Calculated properties

Within DFT (PBE), orthorhombic Sr₄ZrTi₃O₁₂ [Pmmm, #47] (external pressure of 2 GPa) is found to have an average electron effective mass of 0.60 m_e.
ZrNbO4 [P21212] was studied in SevenNet-l3i5 (machine-learned potential), where its frequency of the lowest Γ-point optical mode (negative values denote imaginary frequencies) equals -134.0 cm-1.
Measurements on TaTe4 (P4cc) find a volume of 28.89 Å³/atom (diffraction). tetragonal TaTe₄ [P4/mcc, #124] was studied in DFT (r2SCAN), where its volume per atom equals 30.4 Å^3/atom.
Within DFT (PBE), orthorhombic NaRb₃H₄ [Pmmm, #47] (uniaxial strain ε = -1% along [010]) is found to have an average electron effective mass of 0.49 m_e.
Within DFT (LDA), monoclinic YScGa₄N₆ [Cm, #8] (under biaxial strain of +0.8% in the (100) plane) is found to have a harmonic mean of the directional hole effective masses of 1.378 m_e.
Within DFT (PBE), orthorhombic Zn₂SSe [Ima2, #46] is found to have a ΔE relative to the R3m configuration of -1.257 meV per atom.
monoclinic HfTaSi₄ [P2/c, #13] was studied in MACE-MPA-0 (machine-learned potential), where its E_form equals -0.45 eV atom⁻¹.
Within PBE+D3(BJ), rhombohedral Al₂TeSe [R3m, #160] is found to have a volume per atom of 27.4 Å^3/atom.
In the lab, unstrained Ta2O5 (phase not stated) shows a band gap of 4.0 eV (approximate). Within optB86b-vdW, orthorhombic Ta₂O₅ [Cmmm, #65] (uniaxial strain ε = -1% along [010]) is found to have a theoretical band-gap energy of 2.13 eV.
cubic Ru₃RhAl₄ [Im3̄m, #229] was studied in rVV10, where its theoretical band-gap energy equals 0.00 eV.
hexagonal WS₃ [P6/mmm, #191] was studied in DFT (LDA), where its volume per atom equals 26.8 Å^3/atom.
A 2D sheet of WSeO₆ was studied in HSEsol (remark: doubtful: this k-mesh is coarse for a metal), where its electron work function equals 10.02 eV.
Within SevenNet-l3i5 (machine-learned potential), tetragonal Co₅Ge₂Si₃ [P4/mmm, #123] is found to have a C11 of 211.0 GPa, a C12 of 163.5 GPa, a C13 of 188.0 GPa, a C33 of 204.2 GPa and a C44 of -37.46 GPa.
B2 LaHg was studied in MACE-MPA-0 (machine-learned potential) (remark: without LO-TO splitting), where its maximum zone-center phonon frequency (no LO-TO splitting) equals 72 cm-1.
Pr2Cr21C6 [Fm-3m] was studied in DFT (PBE), where its E_form equals 0.18 eV atom⁻¹.
hexagonal In₂GaAlO₆ [P6̄m2, #187] was studied in DFT (PBE), where its harmonic mean of the directional hole effective masses equals 1.786 m_e.
In experiments on unstrained WSe2 (P63/mmc), the band gap is 1.2 eV (indirect). Within DFT (LDA), 2H-WSe₂ (uniaxial strain ε = +2% along [112̄0]) is found to have a theoretical band-gap energy of 0.80 eV.
Within MACE-MPA-0 (machine-learned potential), tetragonal Pb₂HfSnO₆ [P4/mmm, #123] is found to have a C44 of 70.69 GPa.
Within SevenNet-l3i5 (machine-learned potential), monoclinic Hf₂ZrSnO₈ [Pm, #6] (remark: without LO-TO splitting) is found to have a maximum zone-center phonon frequency (no LO-TO splitting) of 687 cm-1.
Within DFT (PBEsol), trigonal BaSr₂Nb₃O₉ [P3̄m1, #164] is found to have an E_form of -2.99 eV atom⁻¹.
Within DFT (r2SCAN), monoclinic RbK₅Mn₂O₇ [Pc, #7] is found to have a theoretical E_CBM − E_VBM over the mesh k-points only (may exceed the true Eg, taken as 0 if below 0.1 eV) of 0.56 eV.
orthorhombic Pt₄GeSi₃ [Pmn2₁, #31] was studied in DFT (PBEsol), where its near-Fermi-level density of states (DOS, window half-width ≈ 0.4 eV) equals 0.259 states/eV per atom.
B2 MnPd [Pm3̄m, #221] was studied in DFT (LDA) (remark: not the ground state), where its net spin moment equals 2.16 Bohr magnetons per atom.
Within DFT (r2SCAN), monoclinic WMo₃N₄ [P2/m, #10] (under biaxial strain of -1.2% in the (010) plane) is found to have a volume per atom of 9.8 Å^3/atom.